[r²SCAN] BeZnCd4Se6 (Cm): static k value = 10
[r²SCAN] Bi₂SiO₅ (#36): static k value = 35 [lab value: static permittivity 30 (orthorhombic)]
[r²SCAN] Rb₂TeS₂ (#36), +1% biaxial strain parallel to (001): static k value = 9
[GGA-PBEsol] cadmium tin oxide (CdSnO₃) (#161) (remark: doubtful): static k value = 16
[GGA-PBEsol] calcium mercury selenide (CaHgSe₂) (#166) (remark: doubtful): static k value = 30
[GGA-PBEsol] ordered Mg₀.₈Cd₀.₂Se (#160): static k value = 8
[GGA-PBEsol] YAP (YAlO₃), -0.8% biaxial strain parallel to (001): static k value = 17 [lab value: unstrained YAlO3 (Pnma): static permittivity 16 (298 K)]
[r²SCAN] strontium cadmium oxide (Sr₂CdO₃) (#71): static k value = 32
[r²SCAN] BaMgS₂O₈ (#148), (101̄0) plane strained biaxially by +2.4%, remaining dimensions unchanged: static k value = 9
[r²SCAN] CuMgZnAlTe4 (I-4): static k value = 9
[r²SCAN] Ba5SrSe2Te4 (C2/m): static k value = 13
[GGA-PBEsol] Ba₄SbCl₅ (#71) (remark: doubtful): static k value = 10
[GGA-PBEsol] cubic BaZrO₃, strained +1.5% in shear between [110] and [001]: static k value = 76 [lab value: unstrained BaZrO3 (Pm-3m): static permittivity 43 (ceramic, at 1 MHz)]
[r²SCAN] lead oxide (Pb₃O₄) (#55), +0.75% biaxial strain parallel to (100): static k value = 23 [lab value: unstrained Pb3O4 (P42/mbc): static permittivity 17.8 (at 400 MHz)]
[GGA-PBEsol] ordered Ge₀.₅Si₀.₅C (#115), pressurized to 2 GPa: static k value = 11
[r²SCAN] NaBaSF (#129): static k value = 11
[GGA-PBEsol] AgZn₂AlSO₃ (#8) (remark: doubtful): static k value = 11
[r²SCAN] CsAuS (Cmcm): static k value = 8
[GGA-PBEsol] Sr₂CdO₂ClBr (#107), in the Sr₂ZnO₂ClBr lattice: static k value = 14
[GGA-PBEsol] magnesium silver aluminum telluride (MgAgAlTe₃) (#8) (remark: doubtful): static k value = 10
[GGA-PBEsol] magnesium tantalum oxide (MgTa₂O₆) (#38): static k value = 6 [lab value: MgTa2O6 (P42/mnm): static permittivity 28 (powder, microwave dielectric measurement)]
[r²SCAN] tetragonal ZnP₂, (001) plane strained biaxially by +3%, remaining dimensions unchanged: static k value = 10 [lab value: unstrained ZnP2 (P21/c): static permittivity 10.1 (along b)]
[GGA-PBEsol] Cd2In3GaO8 (R-3m) (remark: doubtful): static k value = 12
[r²SCAN] CsKH₂S₂ (#6), +1% biaxial strain parallel to (100): static k value = 9